Computed values

[DFT (PBEsol)] MoRu6Co3 in P3m1, +3% biaxial strain in the (10-10) plane, other dimensions held: DOS within ~0.2 eV of E_F = 1.067 states/eV per atom, near-E_F spin polarization = -12.37 %, largest single-site spin moment (m_max) = 1.600 μB, strain energy E_s = 44.43 meV atom⁻¹, average of the two in-plane principal stresses (tension taken as positive) = 16.97 GPa
[PET-OMat-S (machine-learned potential)] Ga2Sn4BiAs in Aem2: polycrystalline shear wave velocity = 1.807 km s⁻¹, elastic-constant Debye temperature T_D = 187.3 K
[r2SCAN meta-GGA] yttrium chloride in Pmmn, No. 59 (remark: doubtful): direction-averaged hole mass m_h (harmonic mean) = 1.887 mₑ
[r2SCAN meta-GGA] Y4FeNi3 in I4/mmm, No. 139: calculated density = 6.448 g/cm³, average nearest-neighbour interatomic distance = 2.890 Å, cell parameter a = 4.743 Å, c = 26.90 Å, ⟨d_NN⟩ (Fe site, 8-fold coordination) = 2.903 Å
[DFT-LDA] Mn3Pb in P63/mmc, at 2 GPa: magnetic moment per atom = 2.44 μ_B/atom
[r2SCAN+rVV10] simple cubic silicon, relaxed from Pm-3m: mean atomic volume = 16.1 Å^3/atom [measured: Si (Fd-3m): volume 20.02 Å³/atom (300 K, diffraction)]
[DFT (PBEsol)] AgAu3Sb in C2/c, No. 15: lowest zone-center optical phonon frequency (negative if imaginary) = 38.80 cm⁻¹
[r2SCAN meta-GGA] Mn3P in I-4, No. 82, under uniaxial strain of +0.8% in the [001] direction: magnetic moment per atom = 2.36 μ_B/atom
[PET-OMAD-S (machine-learned potential)] Y2AlInN4 in Cmmm: mean atomic volume = 12.7 Å^3/atom
[DFT (PBEsol)] Mn3Co2IrSi6 in C2/m, No. 12: DOS within ~0.4 eV of E_F = 0.425 states/eV per atom, Voigt–Reuss–Hill shear modulus = 101.3 GPa, Hill-averaged Young's modulus = 267.4 GPa, Poisson's ratio ν_H in the Hill approximation = 0.320, v_L (polycrystal) = 6.846 km s⁻¹, polycrystalline shear wave velocity = 3.525 km s⁻¹
[r2SCAN meta-GGA] Cs2LiVI6 in P-3m1, No. 164, under uniaxial strain of +2% in the [0001] direction: DOS within ~0.2 eV of E_F = 0.544 states/eV per atom, near-E_F spin polarization = 99.95 %, largest single-site spin moment (m_max) = 2.053 μB, strain energy E_s = 1.157 meV atom⁻¹, uniaxial stress σ (positive in tension) = 0.442 GPa
[r2SCAN meta-GGA] La2Co3RuGe4 in P-4m2, No. 115: c13 = 77.45 GPa, c33 = 151.8 GPa, c44 = 70.00 GPa, largest single-site spin moment (m_max) = 0.952 μB, Poisson's ratio ν_H in the Hill approximation = 0.260, v_L (polycrystal) = 5.014 km s⁻¹
[HISS] Lu9ZnGa2 in Cmmm, No. 65: DOS within ~0.4 eV of E_F = 0.736 states/eV per atom
[MACE-MPA-0 (machine-learned potential)] Zn2LiGaSe4 in Amm2: mean atomic volume = 24.1 Å^3/atom
[r2SCAN-L] Ba2SnTe3 in C2/c, No. 15 (remark: doubtful: it includes the strain energy of another functional's geometry): ΔH_f = -1.42 eV/atom
[r2SCAN meta-GGA] FePtNi3 in Cmcm (remark: doubtful: it includes the strain energy of another functional's geometry): ΔH_f = -0.15 eV/atom